Relaxed structures from a DFT study of interstitial As in Sb2Se3 (Pnma)

They can include metastable forms and reference structures, such as a clean host or a free molecule. Learned potentials proposed many of the starting structures, and made any amorphous part.

A periodic cell (AsSb24Se36, charge -2, atomic moments summing to 0.5 μB), relaxed in r2SCAN+rVV10 with forces of up to 0.12 eV/Å left:
61
Lattice="0 0 -11.609 0 -11.9659 0 -12.0115 0 0" pbc="T T T"
Se -1.483 -3.976 -11.531
Sb -4.317 -1.05 -11.217
Se -10.415 -9.038 -11.072
Sb -4.189 -8.956 -11.147
Sb -4.371 -4.961 -11.083
Se -10.695 -1.059 -11.123
Se -10.346 -5.056 -10.978
Se -6.631 -8.937 -10.11
Se -6.785 -4.974 -10.026
Se -6.888 -0.954 -9.985
Sb -11.621 -7.058 -9.674
Sb -11.714 -10.949 -9.643
Sb -11.565 -3.088 -9.506
Se -3.409 -10.89 -9.35
Se -3.421 -6.936 -9.352
Se -3.567 -2.949 -9.35
Se -9.482 -10.967 -8.182
Se -9.428 -6.993 -8.165
Se -9.328 -2.99 -8.081
Sb -5.623 -10.899 -7.865
Sb -5.609 -6.903 -7.762
Sb -5.761 -2.895 -7.79
Se -0.534 -8.885 -7.426
Se -0.557 -5 -7.386
Se -0.559 -0.996 -7.421
Se -4.513 -0.93 -6.475
Se -4.465 -8.905 -6.416
Se -4.477 -4.882 -6.432
Sb -10.177 -9 -6.331
Sb -10.19 -5.016 -6.311
Sb -10.195 -0.991 -6.295
Sb -1.667 -10.814 -5.535
Sb -1.655 -2.929 -5.412
Sb -1.676 -6.901 -5.318
Se -7.545 -10.985 -5.173
Se -7.507 -6.969 -5.183
Se -7.554 -2.993 -5.157
Se -11.279 -10.944 -4.539
Se -11.256 -6.974 -4.398
Se -11.259 -2.963 -4.447
Sb -6.347 -8.996 -3.789
Sb -6.359 -4.994 -3.811
Sb -6.405 -0.991 -3.765
Se -2.432 -0.809 -3.8
Se -2.371 -8.956 -3.628
Se -2.318 -4.899 -3.52
Se -8.535 -8.948 -2.26
Se -8.525 -4.936 -2.234
Se -8.569 -0.955 -2.205
Sb -0.186 -9.015 -1.945
Sb -0.085 -5.057 -1.898
Sb -0.333 -0.882 -1.903
Se -5.358 -10.93 -1.516
Se -5.356 -6.951 -1.542
As -2.426 -2.343 -1.407
Se -5.489 -2.921 -1.349
Se -1.577 -10.798 -0.656
Se -1.416 -7.113 -0.706
Sb -7.74 -6.945 -0.461
Sb -7.728 -10.926 -0.365
Sb -7.901 -2.907 -0.294

A periodic cell (AsSb48Se72, charge -3), relaxed in r2SCAN+rVV10:
121
Lattice="0 11.9659 11.609 0 11.9659 -11.609 -12.0115 0 11.609" pbc="T T T"
Se -0.757 14.961 -7.155
Se -0.76 10.999 -6.942
Sb -1.788 9 -5.212
Sb -1.783 13.031 -5.211
Sb -6.096 10.991 -3.852
Se -2.555 6.919 -3.42
Se -2.534 10.99 -3.394
Se -2.54 15.083 -3.403
Se -8.271 10.968 -2.311
Sb -0.349 6.988 -1.949
Sb -0.31 10.991 -1.941
Sb -0.329 15.009 -1.932
Sb -0.377 3.016 -1.813
Sb -0.297 19.044 -1.692
Se -5.048 8.957 -1.607
Se -5.082 12.995 -1.59
Se -5.366 16.983 -1.492
Se -1.591 5.009 -0.522
Sb -7.469 8.98 -0.516
Se -1.454 8.977 -0.525
Sb -7.668 12.92 -0.477
Se -1.448 13.008 -0.532
Se -1.558 17.018 -0.514
Se -1.669 21.023 -0.536
As -10.415 12.236 -0.262
Sb -4.186 11.02 0.333
Sb -4.262 14.97 0.387
Sb -4.203 6.97 0.477
Sb -4.278 18.968 0.477
Se -6.566 10.962 1.448
Se -6.608 6.965 1.512
Se -6.624 14.995 1.515
Sb -11.853 12.539 1.919
Se -3.481 12.995 2.233
Se -3.482 4.968 2.306
Se -3.46 8.969 2.256
Se -3.484 16.996 2.275
Se -3.516 20.965 2.29
Se -9.662 12.858 3.509
Se -9.654 9.137 3.56
Se -9.542 16.937 3.613
Sb -5.636 8.989 3.793
Sb -5.648 12.973 3.789
Sb -5.656 16.95 3.797
Sb -5.652 5.021 3.856
Sb -5.679 20.937 3.865
Se -0.649 7.007 4.401
Se -0.643 11.007 4.395
Se -0.657 14.969 4.405
Se -0.744 19.014 4.411
Se -4.455 3.017 5.208
Se -4.48 7.013 5.22
Se -4.489 10.982 5.162
Se -4.488 14.95 5.179
Se -4.467 18.948 5.2
Se -4.421 22.952 5.151
Sb -10.363 7.045 5.366
Sb -10.268 11.013 5.421
Sb -10.356 14.98 5.361
Sb -10.294 18.961 5.444
Sb -1.804 13.027 6.339
Sb -1.759 16.999 6.308
Sb -1.75 5.034 6.357
Se -7.575 8.982 6.441
Sb -1.778 8.962 6.359
Se -7.579 12.975 6.429
Se -7.443 0.995 6.495
Se -7.528 4.984 6.485
Se -7.538 16.955 6.454
Se -7.442 20.973 6.497
Se -11.375 5.029 7.348
Se -11.347 16.973 7.356
Se -11.418 8.955 7.475
Se -11.429 13.042 7.498
Sb -6.388 6.992 7.841
Sb -6.422 10.977 7.789
Sb -6.391 14.96 7.828
Sb -6.287 18.917 7.799
Sb -6.285 3.009 7.854
Se -2.692 10.993 8.044
Se -2.565 15.004 8.117
Se -2.495 7.039 8.178
Se -8.481 18.974 9.342
Se -8.5 2.963 9.364
Se -8.579 6.984 9.384
Se -8.572 10.985 9.394
Se -8.575 14.971 9.377
Sb -0.457 11.107 9.577
Se -5.406 8.996 10.145
Se -5.363 16.942 10.112
Se -5.417 12.978 10.165
Se -1.779 13.022 10.972
Sb -7.801 4.928 11.188
Sb -7.781 8.963 11.202
Sb -7.798 12.992 11.212
Sb -7.786 17.019 11.163
Se -10.245 21.775 11.546
Se -10.419 3.33 12.083
Sb -4.317 10.986 12.109
Sb -4.318 14.97 12.074
Se -10.426 18.692 12.167
Se -10.462 7.061 12.342
Se -10.449 10.989 12.342
Se -10.462 14.931 12.323
Se -6.674 7.001 13.151
Se -6.703 10.985 13.155
Se -6.693 14.969 13.164
Sb -11.688 5.024 13.53
Sb -11.7 16.952 13.546
Sb -11.883 21.46 13.568
Sb -11.656 9.021 13.706
Sb -11.639 12.971 13.699
Se -3.521 12.975 13.893
Se -9.532 17.005 15.227
Se -9.479 9.012 15.277
Se -9.474 13.006 15.267
Sb -5.679 13.007 15.466
Sb -10.281 15.032 17.016
Sb -10.309 10.984 17.104
Se -11.377 9.019 18.987
Se -11.435 12.973 19.036

A periodic cell (AsSb48Se72, charge -1), relaxed in r2SCAN+rVV10:
121
Lattice="0 11.9659 11.609 0 11.9659 -11.609 -12.0115 0 11.609" pbc="T T T"
Se -0.641 10.986 -7.282
Se -0.643 14.974 -7.284
Sb -1.712 8.925 -5.371
Sb -1.715 12.969 -5.355
Sb -6.413 10.956 -3.998
Se -2.438 10.876 -3.594
Se -2.452 15.066 -3.587
Se -2.522 6.985 -3.541
Se -4.823 12.96 -2.963
Se -8.55 11.03 -2.236
Sb -0.381 3.007 -1.961
Sb -0.365 6.981 -1.958
Sb -0.31 10.953 -1.973
Sb -0.322 14.991 -1.982
Sb -0.371 18.973 -1.965
Se -5.334 9.085 -1.416
Se -5.324 16.916 -1.399
As -5.51 13.038 -0.737
Se -1.566 12.969 -0.697
Se -1.569 5.006 -0.602
Se -1.561 8.98 -0.632
Se -1.557 16.97 -0.629
Se -1.571 20.956 -0.6
Sb -8.134 12.987 -0.48
Sb -7.708 9.003 -0.377
Sb -4.25 7.024 0.545
Sb -4.261 19.005 0.543
Sb -4.231 11.006 0.551
Sb -4.205 15.077 0.572
Se -10.539 10.966 0.661
Se -6.669 7.016 1.533
Se -6.576 10.932 1.73
Se -6.562 15.06 1.734
Sb -11.684 12.986 2.028
Se -3.529 4.984 2.316
Se -3.528 21.016 2.324
Se -3.444 8.871 2.408
Se -3.418 13 2.378
Se -3.442 17.139 2.424
Se -9.5 8.99 3.543
Se -9.492 12.983 3.561
Se -9.503 16.972 3.554
Sb -5.67 9.014 3.814
Sb -5.629 13.003 3.847
Sb -5.67 16.988 3.841
Sb -5.725 5.036 3.909
Sb -5.721 20.956 3.905
Se -0.677 7.039 4.276
Se -0.709 11.003 4.323
Se -0.704 14.954 4.311
Se -0.664 18.909 4.261
Se -4.543 2.985 5.229
Se -4.505 10.961 5.248
Se -4.549 23.003 5.233
Se -4.515 6.911 5.308
Sb -10.28 6.953 5.343
Se -4.501 15.027 5.251
Se -4.515 19.079 5.312
Sb -10.262 10.954 5.368
Sb -10.263 14.989 5.363
Sb -10.282 19.014 5.355
Sb -1.779 8.994 6.242
Sb -1.773 16.951 6.25
Sb -1.722 5.055 6.251
Se -7.741 5.212 6.314
Sb -1.793 12.975 6.27
Se -7.762 20.744 6.308
Se -7.597 9.017 6.495
Se -7.569 12.986 6.484
Se -7.6 16.954 6.499
Se -11.39 4.989 7.283
Se -11.329 8.943 7.28
Se -11.36 12.976 7.322
Se -11.338 17.016 7.296
Sb -6.387 3.038 7.6
Sb -6.399 6.985 7.704
Sb -6.424 18.99 7.728
Sb -6.377 10.992 7.823
Sb -6.38 14.977 7.838
Se -2.534 7.003 8.073
Se -2.556 10.977 8.077
Se -2.553 14.988 8.083
Se -8.537 2.993 9.375
Se -8.536 6.938 9.427
Se -8.559 10.979 9.396
Se -8.562 14.99 9.399
Se -8.556 19.032 9.435
Sb -0.388 10.986 9.648
Se -5.384 8.993 10.172
Se -5.409 12.988 10.155
Se -5.39 16.986 10.158
Se -1.571 12.983 10.997
Sb -7.713 5.003 11.227
Sb -7.779 8.973 11.182
Sb -7.793 12.977 11.212
Sb -7.775 16.986 11.18
Sb -4.315 10.991 12.071
Sb -4.314 15.021 12.072
Se -10.53 10.988 12.238
Se -10.528 14.96 12.231
Se -10.538 3.038 12.276
Se -10.519 7.006 12.269
Se -10.522 18.959 12.265
Se -6.692 11.005 13.139
Se -6.693 14.981 13.135
Se -6.673 7.015 13.154
Sb -11.71 5.033 13.644
Sb -11.731 8.986 13.613
Sb -11.727 12.981 13.571
Sb -11.723 16.966 13.601
Sb -11.711 20.939 13.633
Se -3.506 13 13.889
Se -9.533 9.033 15.129
Se -9.558 12.969 15.13
Se -9.534 16.928 15.125
Sb -5.706 12.995 15.37
Sb -10.326 14.96 16.948
Sb -10.326 10.99 16.952
Se -7.66 12.994 17.965
Se -11.402 8.998 18.901
Se -11.416 12.98 18.92

A periodic cell (AsSb48Se72, charge +1), relaxed in r2SCAN+rVV10:
121
Lattice="0 11.9659 11.609 0 11.9659 -11.609 -12.0115 0 11.609" pbc="T T T"
Se -0.734 14.886 -7.166
Se -0.806 10.932 -6.897
Sb -1.849 9.003 -5.167
Sb -1.824 12.923 -5.211
Sb -6.303 10.938 -3.81
Se -2.585 6.895 -3.42
Se -2.586 10.964 -3.358
Se -2.555 15.035 -3.411
Se -8.487 10.953 -2.279
Sb -0.33 3.094 -2.218
Sb -0.385 6.97 -1.94
Sb -0.34 10.958 -1.884
Sb -0.372 14.975 -1.889
Sb -0.34 18.902 -1.941
Se -5.311 8.956 -1.512
Se -5.346 12.949 -1.484
Se -5.352 16.935 -1.501
Se -1.508 4.94 -0.588
Se -1.466 20.921 -0.647
Sb -7.686 8.946 -0.458
Se -1.521 8.961 -0.529
Se -1.529 12.988 -0.539
Se -1.535 16.988 -0.511
Sb -7.732 12.937 -0.45
Se -10.316 10.838 0.437
Sb -4.233 6.96 0.469
Sb -4.248 10.952 0.456
Sb -4.273 14.94 0.465
Sb -4.251 18.931 0.464
Sb -0.678 2.123 1.397
Se -6.629 6.972 1.5
Se -6.636 10.949 1.493
Se -6.658 14.942 1.509
Se -3.445 20.926 2.246
Se -3.472 4.971 2.266
Se -3.478 8.964 2.278
As -11.457 11.896 2.298
Se -3.483 12.948 2.276
Se -3.492 16.936 2.276
Se -9.544 9.022 3.632
Se -9.646 12.783 3.594
Se -9.491 16.941 3.611
Sb -5.638 4.987 3.833
Sb -5.654 8.967 3.833
Sb -5.66 12.95 3.821
Sb -5.667 16.938 3.831
Sb -5.617 20.924 3.813
Se -0.643 14.978 4.345
Se -0.636 6.982 4.364
Se -0.625 10.961 4.358
Se -0.692 19.006 4.361
Se -4.442 2.99 5.189
Se -4.463 6.98 5.2
Se -4.48 10.962 5.201
Se -4.493 14.937 5.194
Se -4.465 18.92 5.188
Se -4.437 22.916 5.198
Sb -10.288 7.029 5.317
Sb -10.376 14.966 5.447
Sb -10.24 18.931 5.358
Sb -10.364 10.931 5.638
Sb -1.731 8.903 6.242
Sb -1.76 12.948 6.234
Sb -1.786 17.021 6.248
Sb -1.781 4.929 6.316
Se -7.49 0.981 6.429
Se -7.53 4.966 6.441
Se -7.557 8.957 6.444
Se -7.6 12.942 6.423
Se -7.556 16.938 6.437
Se -7.503 20.924 6.437
Se -11.349 16.912 7.284
Se -11.424 4.998 7.355
Se -11.417 12.99 7.444
Se -11.446 8.921 7.47
Sb -6.336 2.992 7.815
Sb -6.359 6.964 7.798
Sb -6.387 10.957 7.778
Sb -6.407 14.926 7.787
Sb -6.346 18.917 7.79
Se -2.568 14.958 8.027
Se -2.506 6.957 8.1
Se -2.518 10.961 8.069
Se -8.526 2.968 9.347
Se -8.531 6.967 9.358
Sb -0.258 10.859 9.441
Se -8.546 10.959 9.372
Se -8.557 14.944 9.383
Se -8.512 18.924 9.357
Se -5.351 8.955 10.101
Se -5.375 12.954 10.124
Se -5.354 16.926 10.13
Se -1.555 12.931 10.793
Sb -7.737 4.98 11.14
Sb -7.719 8.969 11.172
Sb -7.752 12.945 11.18
Sb -7.736 16.937 11.176
Sb -4.265 10.946 12.043
Sb -4.298 14.956 12.05
Se -10.406 3.181 12.222
Se -10.392 7.131 12.244
Se -10.404 18.843 12.245
Se -10.463 11.012 12.289
Se -10.471 14.972 12.317
Se -6.64 6.968 13.112
Se -6.639 10.946 13.109
Se -6.659 14.944 13.134
Sb -11.586 20.872 13.435
Sb -11.562 5.172 13.522
Sb -11.66 9.041 13.632
Sb -11.674 12.991 13.648
Sb -11.696 16.946 13.642
Se -3.506 12.912 13.862
Se -9.463 8.995 15.194
Se -9.476 12.979 15.208
Se -9.494 16.983 15.204
Sb -5.665 12.957 15.517
Sb -10.233 10.968 16.983
Sb -10.262 14.978 16.992
Se -11.395 12.971 18.936
Se -11.37 8.952 18.952

A periodic cell (AsSb48Se72, charge -2, atomic moments summing to 0.6 μB), relaxed in r2SCAN+rVV10:
121
Lattice="0 11.9659 11.609 0 11.9659 -11.609 -12.0115 0 11.609" pbc="T T T"
Se -0.775 14.956 -7.129
Se -0.779 10.994 -6.899
Sb -1.825 8.993 -5.18
Sb -1.815 13.038 -5.191
Sb -6.147 10.972 -3.875
Se -2.59 6.917 -3.391
Se -2.571 10.994 -3.373
Se -2.573 15.08 -3.379
Se -8.315 10.965 -2.317
Sb -0.379 3.01 -1.863
Sb -0.368 6.978 -1.934
Sb -0.347 10.99 -1.923
Sb -0.352 15.004 -1.916
Sb -0.296 19.018 -1.719
Se -5.102 8.952 -1.583
Se -5.143 12.985 -1.565
Se -5.366 16.983 -1.495
Se -1.658 21.015 -0.575
Se -1.597 4.976 -0.523
Sb -7.511 8.982 -0.519
Se -1.491 8.967 -0.516
Sb -7.616 12.929 -0.506
Se -1.493 13.015 -0.521
Se -1.573 17.027 -0.51
As -10.419 12.36 -0.142
Sb -4.19 10.986 0.401
Sb -4.267 14.979 0.414
Sb -4.23 6.957 0.461
Sb -4.306 18.955 0.46
Se -6.599 10.972 1.442
Se -6.627 6.972 1.511
Se -6.66 14.971 1.476
Sb -11.875 12.569 2.048
Se -3.493 4.968 2.3
Se -3.496 8.973 2.268
Se -3.506 12.99 2.256
Se -3.521 16.98 2.274
Se -3.509 20.958 2.284
Se -9.679 9.149 3.584
Se -9.669 12.855 3.576
Se -9.565 16.93 3.621
Sb -5.67 5.019 3.838
Sb -5.672 8.99 3.821
Sb -5.676 12.974 3.816
Sb -5.683 16.951 3.829
Sb -5.682 20.937 3.837
Se -0.677 6.996 4.41
Se -0.652 10.999 4.378
Se -0.677 14.993 4.404
Se -0.773 19.018 4.43
Se -4.471 3.018 5.196
Se -4.501 7.017 5.208
Se -4.508 10.986 5.172
Se -4.504 14.947 5.194
Se -4.485 18.935 5.193
Se -4.444 22.945 5.158
Sb -10.386 7.04 5.373
Sb -10.383 14.987 5.407
Sb -10.299 18.936 5.416
Sb -10.294 11.005 5.489
Sb -1.793 8.914 6.315
Sb -1.791 13.051 6.277
Sb -1.78 17.019 6.324
Sb -1.785 5.018 6.368
Se -7.59 8.985 6.44
Se -7.592 12.977 6.441
Se -7.467 0.996 6.481
Se -7.545 4.983 6.477
Se -7.549 16.951 6.455
Se -7.47 20.957 6.479
Se -11.392 5.026 7.355
Se -11.38 16.972 7.369
Se -11.455 8.952 7.508
Se -11.456 13.038 7.518
Sb -6.284 3.015 7.81
Sb -6.408 6.992 7.849
Sb -6.44 10.975 7.8
Sb -6.403 14.954 7.838
Sb -6.31 18.916 7.803
Se -2.718 10.993 8.021
Se -2.57 14.979 8.117
Se -2.519 7.025 8.166
Se -8.496 18.964 9.349
Se -8.481 2.963 9.359
Se -8.596 6.989 9.38
Se -8.584 10.983 9.402
Se -8.585 14.974 9.385
Sb -0.549 11.008 9.475
Se -5.424 8.989 10.143
Se -5.377 16.947 10.126
Se -5.417 12.973 10.158
Se -1.66 12.976 11.011
Sb -7.809 4.931 11.179
Sb -7.796 8.963 11.204
Sb -7.795 12.997 11.21
Sb -7.799 17.016 11.181
Se -10.278 21.921 11.587
Se -10.399 3.369 12.051
Sb -4.313 10.979 12.111
Sb -4.308 14.971 12.071
Se -10.449 18.747 12.17
Se -10.486 7.052 12.335
Se -10.469 10.997 12.346
Se -10.476 14.944 12.322
Se -6.685 6.993 13.154
Se -6.702 10.983 13.153
Se -6.685 14.963 13.161
Sb -11.707 5.012 13.512
Sb -11.707 16.981 13.528
Sb -11.881 21.504 13.625
Sb -11.677 9.021 13.683
Sb -11.664 12.982 13.694
Se -3.527 12.971 13.889
Se -9.553 17.025 15.229
Se -9.505 8.998 15.266
Se -9.487 13.007 15.255
Sb -5.69 12.998 15.458
Sb -10.291 15.023 17.012
Sb -10.314 10.993 17.086
Se -11.413 9.022 18.979
Se -11.437 12.986 18.991

A periodic cell (AsSb48Se72, atomic moments summing to 0.6 μB), relaxed in r2SCAN+rVV10:
121
Lattice="0 11.9659 11.609 0 11.9659 -11.609 -12.0115 0 11.609" pbc="T T T"
Se -0.89 10.919 -7.391
Se -0.638 14.894 -7.273
Sb -1.794 8.904 -5.398
Sb -1.781 12.94 -5.327
Sb -6.354 10.789 -3.765
Se -2.53 6.893 -3.552
Se -2.553 10.9 -3.543
Se -2.538 14.909 -3.501
Se -8.488 10.792 -2.124
Sb -0.336 2.919 -1.966
Sb -0.358 6.909 -2.003
Sb -0.375 10.893 -2.011
Sb -0.359 14.863 -1.973
Sb -0.32 18.848 -1.948
Se -5.337 16.747 -1.409
Se -5.294 8.854 -1.337
Se -5.322 12.768 -1.336
Se -1.505 4.921 -0.602
Se -1.509 8.895 -0.625
Se -1.522 12.868 -0.596
Se -1.522 16.872 -0.583
Se -1.558 20.864 -0.642
Sb -7.685 8.844 -0.303
Sb -7.721 12.798 -0.327
Sb -4.276 18.804 0.418
Sb -4.169 6.873 0.491
Sb -4.23 14.848 0.508
Sb -4.169 10.89 0.551
Se -10.53 10.873 0.683
Se -6.63 14.837 1.558
Se -6.498 6.886 1.683
Se -6.522 10.817 1.691
Sb -11.675 12.907 2.013
Se -3.528 20.815 2.24
Se -3.381 4.802 2.319
Se -3.234 8.856 2.297
Se -3.487 16.88 2.281
Se -3.426 12.9 2.354
Se -9.675 8.922 3.515
Se -9.489 12.88 3.569
Se -9.46 16.876 3.593
Sb -5.421 8.844 3.741
Sb -5.678 20.821 3.831
Sb -5.539 4.834 3.868
Sb -5.577 12.841 3.94
Sb -5.645 16.857 3.861
Se -0.636 14.867 4.331
Se -0.823 18.851 4.251
Se -0.623 6.913 4.365
Se -0.622 10.88 4.35
Se -4.432 2.76 5.237
Se -4.307 6.76 5.22
Se -4.433 14.931 5.243
Se -4.49 18.872 5.21
Se -4.506 22.769 5.215
Sb -10.372 6.936 5.313
Sb -10.5 10.904 5.289
Se -4.356 10.901 5.266
Sb -10.268 14.871 5.375
Sb -10.253 18.867 5.416
As -7.541 7.604 5.636
Se -7.765 9.909 5.996
Sb -1.75 16.863 6.249
Sb -1.722 4.968 6.291
Sb -1.705 8.913 6.301
Sb -1.732 12.861 6.299
Se -7.489 4.577 6.536
Se -7.542 16.92 6.498
Se -7.567 20.813 6.497
Se -7.462 13.055 6.559
Se -11.37 4.908 7.309
Se -11.416 8.909 7.274
Se -11.404 12.912 7.338
Se -11.341 16.876 7.355
Sb -6.354 6.617 7.796
Sb -6.279 2.67 7.876
Sb -6.291 11.066 7.923
Sb -6.288 15.001 7.877
Sb -6.35 18.868 7.859
Se -2.499 6.915 8.108
Se -2.49 10.897 8.117
Se -2.509 14.86 8.096
Se -8.517 6.824 9.329
Se -8.508 10.913 9.385
Se -8.478 14.949 9.449
Se -8.46 2.743 9.457
Se -8.487 18.867 9.486
Sb -0.311 10.897 9.681
Se -5.357 8.849 10.081
Se -5.369 12.893 10.142
Se -5.319 16.904 10.253
Se -1.513 12.893 11.024
Sb -7.745 8.826 11.124
Sb -7.734 12.858 11.249
Sb -7.718 4.812 11.255
Sb -7.715 16.835 11.27
Sb -4.278 10.797 12.021
Sb -4.196 14.831 12.145
Se -10.439 6.906 12.244
Se -10.448 10.894 12.244
Se -10.46 2.927 12.263
Se -10.457 14.882 12.28
Se -10.526 18.895 12.289
Se -6.667 6.86 13.073
Se -6.664 10.839 13.068
Se -6.599 14.835 13.172
Sb -11.618 4.924 13.618
Sb -11.595 8.904 13.611
Sb -11.623 12.883 13.625
Sb -11.665 16.875 13.635
Sb -11.851 20.867 13.579
Se -3.472 12.787 13.882
Se -9.454 8.893 15.206
Se -9.456 12.884 15.198
Se -9.48 16.909 15.206
Sb -5.634 12.815 15.438
Sb -10.253 10.902 17.004
Sb -10.278 14.889 17.008
Se -7.541 12.746 18.11
Se -11.344 12.885 18.947
Se -11.334 8.901 18.957

A periodic cell (AsSb48Se72, charge +3), relaxed in r2SCAN+rVV10:
121
Lattice="0 11.9659 11.609 0 11.9659 -11.609 -12.0115 0 11.609" pbc="T T T"
Se -0.508 14.875 -7.431
Se -0.548 10.983 -7.288
Sb -1.707 12.945 -5.364
Sb -1.738 8.977 -5.322
Sb -6.32 10.885 -3.695
Se -2.514 7.049 -3.534
Se -2.497 11.01 -3.549
Se -2.496 14.946 -3.545
Se -8.546 10.996 -2.278
Sb -0.256 3.229 -2.248
Sb -0.321 10.998 -1.953
Sb -0.325 14.961 -1.958
Sb -0.325 18.902 -1.958
Sb -0.329 7.077 -1.93
Se -5.396 9.005 -1.569
Se -5.39 12.974 -1.509
Se -5.379 16.945 -1.53
Se -1.475 5.054 -0.667
Se -1.515 20.892 -0.666
Se -1.547 9.052 -0.598
Se -1.524 12.984 -0.61
Se -1.531 16.93 -0.605
Sb -7.772 8.949 -0.479
Sb -7.762 12.964 -0.414
Sb -4.274 14.935 0.439
Sb -4.246 7.025 0.467
Sb -4.271 10.981 0.461
Se -10.461 10.96 0.621
Sb -4.211 18.851 0.591
Se -6.649 7.02 1.471
Se -6.66 10.976 1.485
Se -6.66 14.952 1.482
Se -3.472 5.072 2.226
Sb -11.371 13 2.201
Se -3.468 12.961 2.243
Se -3.476 9.003 2.261
Se -3.463 16.879 2.315
Se -3.502 20.869 2.271
Se -3.222 1.461 2.451
Se -9.472 8.954 3.54
Se -9.435 16.969 3.522
Se -9.262 12.934 3.671
Sb -5.669 4.999 3.789
Sb -5.666 8.997 3.815
Sb -5.626 12.96 3.824
Sb -5.664 16.927 3.884
Sb -5.68 20.931 3.86
Se -0.608 6.967 4.282
Se -0.639 10.972 4.329
Se -0.649 14.988 4.34
Se -0.64 18.924 4.352
Se -4.465 3.022 5.186
Sb -10.205 7.021 5.247
Se -4.48 6.986 5.16
Se -4.457 10.969 5.177
Se -4.445 14.934 5.207
Se -4.469 18.925 5.203
Se -4.433 22.945 5.152
Sb -10.22 18.924 5.292
Sb -10.205 14.993 5.402
Sb -10.247 10.934 5.51
Sb -1.724 8.954 6.18
Sb -1.724 12.982 6.197
Sb -1.75 17.018 6.239
Sb -1.744 4.996 6.302
Se -7.542 9.005 6.401
Se -7.517 16.9 6.443
Se -7.506 20.928 6.445
Se -7.517 1.018 6.474
Se -7.525 5.016 6.45
Se -7.521 12.947 6.467
Se -11.334 16.922 7.25
Se -11.341 8.989 7.293
Se -11.317 12.981 7.28
Se -11.402 5.004 7.408
Sb -6.346 6.997 7.695
Sb -6.341 10.969 7.794
Sb -6.322 14.939 7.811
Sb -6.351 18.924 7.801
Sb -6.321 3.083 7.946
Se -2.505 6.926 8.037
Se -2.529 10.921 7.99
Se -2.529 14.97 8.054
Se -8.548 2.993 9.354
Se -8.476 7.032 9.368
Sb -0.327 10.862 9.447
Se -8.503 10.956 9.39
Se -8.481 14.925 9.393
Se -8.529 18.915 9.353
Se -5.346 16.977 10.108
Se -5.338 8.936 10.194
Se -5.311 12.915 10.166
Se -1.71 12.944 10.703
Sb -7.733 5.008 11.197
Sb -7.8 8.961 11.195
Sb -7.711 12.956 11.21
Sb -7.721 16.924 11.198
Sb -4.47 10.748 11.943
Sb -4.218 15.076 11.988
Se -10.526 2.957 12.225
Se -10.465 7.014 12.228
Se -10.466 10.995 12.248
Se -10.455 14.96 12.238
Se -10.47 18.938 12.212
As -1.822 12 12.868
Se -6.649 6.93 13.128
Se -6.574 14.965 13.083
Se -6.689 10.97 13.194
Sb -11.649 20.96 13.546
Sb -11.646 4.987 13.601
Sb -11.655 8.983 13.599
Sb -11.676 12.981 13.558
Sb -11.659 16.957 13.563
Se -9.463 16.94 15.126
Se -9.463 9 15.153
Se -9.498 12.977 15.171
Sb -5.919 12.973 15.887
Sb -10.249 14.943 16.928
Sb -10.256 10.956 16.98
Se -11.377 8.96 18.915
Se -11.376 12.968 18.927
